Calculated properties

HSE06@PBE predicts that ordered ZnTe₀.₂₅S₀.₂₅Se₀.₅ (space group P3m1, no. 156) has a computed E_gap of 1.2 eV.

GLLB-SC predicts that WMoTe4 (space group P-3m1) (-1.5% biaxial strain in the (0001) plane) has a computed E_gap of 1.0 eV.

rev-vdW-DF2 gives ordered GaTe₀.₅Se₀.₅ (space group R3m, no. 160) ((0001) in-plane biaxial strain of -2.4%) a computed E_gap of 0.6 eV. When GaTe0.5Se0.5 (alloy, monoclinic, C2/m) is measured, the band gap is 1.8 eV (nanostructure, photoluminescence).

HSE06 gives Sc2In3AlN6 (space group Pm) a computed E_gap of 2.8 eV.

HSE06@PBE gives w-boron nitride (space group P6₃mc, no. 186) (-1% strain applied along the [112̄0] axis) a computed E_gap of 6.5 eV. Measurements on unstrained BN (hexagonal, P63/mmc) find a band gap of 6.4 eV (approximate).

r²SCAN+D3(BJ) predicts that Mo4S7Se (space group Cm) (+1.5% uniaxial strain along [010]) has a computed E_gap of 0.8 eV.

HSE06@PBE gives SrNb₂O₆ (strontium metaniobate) (space group P4/mmm, no. 123) (under biaxial strain of +2.25% in the (001) plane, other dimensions fixed) a computed E_gap of 3.4 eV. Experiment gives unstrained SrNb2O6 (P21/c) a band gap of 4.18 eV (powder, UV-vis diffuse reflectance absorption edge).

revPBE predicts that TlO₄Cl (space group F4̄3m, no. 216) (under biaxial strain of +2.25% in the (110) plane, other dimensions fixed) has a computed E_gap of 4.6 eV.